According to r2SCAN, Ti2TaW2C5 [P63/mmc] has a cell volume per atom of 10.4 Å^3/atom.
According to HSE06+D3, TlIn7P8S32 [P-4] has a cell volume per atom of 23.1 Å^3/atom.
At the PBEsol level, trigonal CdMg2F6 [P-31m] shows a cell volume per atom of 12.3 Å^3/atom.
At the r²SCAN+rVV10 level, monoclinic MnZn2CaN16H32Cl8 [P2/m] shows a cell volume per atom of 9.7 Å^3/atom.
According to r2SCAN, NaCa2Mg8Rh4 [I4/mmm] has a cell volume per atom of 19.5 Å^3/atom.
According to r2SCAN, Cd4S7 [R3] has a cell volume per atom of 22.6 Å^3/atom.
At the r²SCAN+U level, orthorhombic PdNi15Mg8O24 [Cmm2] shows a cell volume per atom of 9.3 Å^3/atom.
At the r2SCAN level, cubic In3Rh2Sb [Pn-3m] shows a cell volume per atom of 21.1 Å^3/atom.
At the r2SCAN level, tetragonal LuAsO4 [I4_1/a] shows a cell volume per atom of 11.3 Å^3/atom. When LuAsO4 (I41/amd) is measured, the volume is 12.53 Å³/atom (diffraction).
According to r2SCAN, hexagonal ZnLi2Si [P6_3/mmc] has a cell volume per atom of 15.6 Å^3/atom. When ZnLi2Si (P-3m1) is measured, the volume is 16.06 Å³/atom (diffraction).
According to r2SCAN, monoclinic TaHf5Rb2N9 [Cm] has a cell volume per atom of 15.2 Å^3/atom.
At the r2SCAN level, monoclinic Al3Zn2Cd2Cu3Te8Se2 [C2] shows a cell volume per atom of 27.9 Å^3/atom.
At the r2SCAN level, orthorhombic InCaN [Pmma] shows a cell volume per atom of 19.5 Å^3/atom.
According to r²SCAN+rVV10, orthorhombic PrC16Br2 [Pmma] has a cell volume per atom of 14.9 Å^3/atom.
At the r2SCAN level, triclinic OsHf15O32 [P1] shows a cell volume per atom of 11.5 Å^3/atom.
According to r2SCAN, trigonal Ta2ScO6 [P321] has a cell volume per atom of 11.5 Å^3/atom.
At the r²SCAN+rVV10 level, KLiY2Ge2S6 [P21/m] shows a cell volume per atom of 23.6 Å^3/atom.
At the r2SCAN level, Hg5Ga16Ge3As24 [Pmm2] shows a cell volume per atom of 23.8 Å^3/atom.
At the r²SCAN+rVV10 level, monoclinic Sn2Rb4Te7 [C2/c] shows a cell volume per atom of 42.2 Å^3/atom.
According to r²SCAN+rVV10, rhombohedral InLiTe [R-3m] has a cell volume per atom of 27.4 Å^3/atom.
According to r²SCAN+rVV10, NaPtGa2 [Cmcm] has a cell volume per atom of 17.7 Å^3/atom.
At the r2SCAN level, Ba2RhPd [P-3m1] shows a cell volume per atom of 30.0 Å^3/atom.
According to r²SCANh, triclinic TcAl15Y8N24 [P1] has a cell volume per atom of 12.4 Å^3/atom.
At the r²SCAN+U level, cubic FeCuRb2F6 [Fm-3m] shows a cell volume per atom of 14.4 Å^3/atom.
At the r2SCAN level, trigonal NiCoLi [P-3m1] shows a cell volume per atom of 11.6 Å^3/atom.
At the r2SCAN level, hexagonal GeSi7C8 [P6_3mc] shows a cell volume per atom of 10.5 Å^3/atom.
At the r2SCAN level, tetragonal Ni9Mg2Sr [P4/mbm] shows a cell volume per atom of 13.5 Å^3/atom.
At the r2SCAN level, In4HfRu(BO3)6 [P-1] shows a cell volume per atom of 10.3 Å^3/atom.
At the HSE06 level, tetragonal ZnCdS2 [P-4m2] shows a cell volume per atom of 22.6 Å^3/atom.
At the r2SCAN level, SrO [R-3m] shows a cell volume per atom of 17.0 Å^3/atom. As measured, SrO (Fm-3m) has a volume of 17.01 Å³/atom (diffraction).
At the r2SCAN level, rhombohedral Sn3GaPd2 [R-3m] shows a cell volume per atom of 21.4 Å^3/atom.
At the r2SCAN level, RbBa2AgHg2Se2S2F2 [C2/m] shows a cell volume per atom of 25.2 Å^3/atom.